Crystal & Space group & Case & Method & Remark & Result & measured \\
\hline
Sb4S3Te3 & Cm & (010) surface, 8.2 Å film & HSE06 & - & computed band gap E$_g$ 1.43 eV & - \\
calcium hexaboride(110) slab & No. 221 & 5.9 Å thick layer & r²SCAN & doubtful & workfunction 5.14 eV & CaB6 (Pm-3m): work function = 2.86 eV (thermionic emitter) \\
TiSnS2Se2 & C2/m & sheet, 1 layer & LDA & - & formation energy per atom -0.75 eV atom⁻¹ & - \\
ordered GeSe$_{0.5}$Te$_{0.5}$ & No. 11 & - & rev-vdW-DF2 & - & unit-cell edge length a 4.277 angstrom; cell length b 4.087 angstrom; length of lattice vector c 11.80 angstrom; mass density 5.711 g/cc; average nearest-neighbour interatomic distance 2.683 angstrom; lattice angle β of the conventional cell 97.19 ° & - \\
SnSSe & No. 156 & P at the Se position (P$_{Se}$) (site 2 of 3), substituted fraction x = 1/12 & LDA & doubtful & total magnetic moment per cell 0.011 μ_B; largest single-site spin moment (m$_{max}$) 0.002 μ_B & - \\
ordered Sn$_{0.25}$Ge$_{0.75}$ & No. 42 & neutral vacant Ge site (Va$_{Ge}$) (next to 3 Ge and 1 Sn), 32-site supercell & r²SCAN & doubtful: the result may have an error that comes from the set-up or the analysis & mean radial displacement of the defect's first coordination shell (positive outward) -0.608 angstrom; maximum change in position of a host atom 2.267 angstrom & - \\
Ga$_2$AlAs$_2$Sb(100) slab & No. 44 & 8.4 Å thick layer & HSE06@PBE & - & E$_{vac}$ − E$_{CBM}$ 3.81 eV & - \\
β-TiCl3 & P63/mcm & Zr substituting for Ti, 25% Zr & LDA & - & density of states within about 0.4 eV of the Fermi energy 0.488 states/eV per atom & - \\
trirutile-type magnesium tantalate & - & - & HSE06@PBE & - & computed lowest direct band-gap energy E$_{dir}$ 4.844 eV & optical gap = 4.28 eV (at an unstated temperature, from the absorption edge in transmission, on a single crystal) \\
Hg6SeTe5 & Cm & (010) surface, 6.8 Å film & PBEsol & - & average nearest-neighbour interatomic distance 2.728 angstrom; z$_{max}$ − z$_{min}$ of the slab's atomic positions 4.939 angstrom; shortest nearest-neighbor distance 2.646 angstrom & - \\
GaBP$_2$ & No. 160 & - & LDA & doubtful: it includes the strain energy of another functional's geometry & formation energy per atom -0.13 eV atom⁻¹ & - \\
ordered In$_{0.25}$Al$_{0.75}$ & No. 65 & - & PBEsol & - & volume per atom 18.7 Å3/atom & - \\
SnGe$_2$SeTe$_2$(11$\bar{2}$0) slab & No. 156 & 4.2 Å thick layer & LDA & - & computed band gap E$_g$ 0.57 eV & - \\
Pb$_3$STe$_2$(10$\bar{1}$0) slab & No. 164 & 15.6 Å thick layer & PBE & - & average nearest-neighbour interatomic distance 3.001 angstrom; z$_{max}$ − z$_{min}$ of the slab's atomic positions 14.61 angstrom; shortest nearest-neighbor distance 2.784 angstrom & - \\
L12 FeNi$_3$(111) slab & No. 221 & 4.0 Å thick layer & PBEsol & - & specific surface energy 2.34 J m-2 & - \\
TaSe2 & - & Sb substituting for Ta in a sheet, 25% Sb & PBEsol & doubtful & density of states within about 0.4 eV of the Fermi energy 0.457 states/eV per atom & - \\
indium monoselenide & No. 160 & - & PBE+D3(BJ) & - & m$_e$* 0.07 m_0 & electron mass = 0.081 m_e (layered, along c, cyclotron resonance) \\
L12 TiZn$_3$(111) slab & No. 221 & 8.9 Å thick layer & revPBE & - & workfunction 3.59 eV & - \\
SnGeTe2 & P4/mmm & neutral Sn vacancy, 32-atom cell & PBEsol & - & mean radial displacement of the defect's first coordination shell (positive outward) -0.040 angstrom; maximum change in position of a host atom 0.070 angstrom & - \\
nickel & - & - & WC & - & net magnetic moment μ 0.60 Bohr magnetons per atom & saturation moment per atom = 0.6 μB (fcc) \\
Li4CaMgSi2 & R3m & - & r²SCAN & - & density of states within about 0.4 eV of the Fermi energy 0.123 states/eV per atom & - \\
Na$_3$AgI$_4$ & No. 215 & - & PBEsol & - & ΔE$_{mix}$ vs. F$\bar{4}$3m AgI and F$\bar{4}$3m NaI 6.966 meV per atom & - \\
HfGeTe$_4$ & No. 36 & neutral Ge self-interstitial (Ge$_{i}$), vs. pure elements, 36 atoms/cell & PBE+D3(BJ) & doubtful & formation energy 1.81 eV & - \\
GdLaO$_3$(11$\bar{2}$0) slab & No. 156 & 3.8 Å thick layer & PBEsol & - & specific surface energy 1.00 J m-2 & - \\